First-principles data

r²SCAN gives In2Ga2AlP5 (R3m) (-1.2% biaxial strain in the (0001) plane) an electron effective mass m* of 0.14 m_e. revPBE+D3(BJ) predicts that monoclinic Ag2CuSn (No. 6) (remark: doubtful: it includes the strain energy of another functional's geometry) has an E_form of 0.04 eV/atom. MACE-MPA-0+D3(BJ) (machine-learned potential) gives tetragonal Cu2HgSiSe4 (No. 82) (-2.4% (001) biaxial strain) an atomic volume of 22.2 A^3/atom. GGA-PBEsol gives Ge3Si3N8 (R3) (+1.5% uniaxial strain along [0001], other dimensions held) an electron effective mass m* of 0.34 m_e. GGA-PBE predicts that tetragonal EuGa4 (No. 139) (+4.5% (001) biaxial strain) has a cell parameter a of 4.630 Å, a c of 10.22 Å, a D_calc of 6.531 g/cc, a mean distance to the closest neighbouring atom of 2.752 Å, a shortest center-to-vertex distance in the Eu coordination polyhedron of 3.448 Å and a longest Eu bond length in the first coordination shell of 3.504 Å. Measurements on unstrained EuGa4 (I4/mmm) find a = 4.407, c = 10.635 Å. GGA-PBEsol gives Ge3N4 (I-43d) (+1.5% biaxial strain in the (111) plane, other dimensions held) a harmonic mean of the directional hole effective masses of 1.454 m_e, a total energy per atom referenced to zero strain of 7.121 meV atom⁻¹ and an average in-plane normal stress (+ tensile, − compressive) of 6.859 GPa. rev-vdW-DF2 predicts that monoclinic Mg3GeO4 (No. 8) (9 GPa) has an atomic volume of 10.0 A^3/atom. GGA-PBEsol gives B2 TiZn (Pm-3m) (+1.6% biaxial strain in the (001) plane) (remark: without LO-TO splitting) a highest phonon wavenumber at q = 0 (without LO–TO splitting) of 229 1/cm.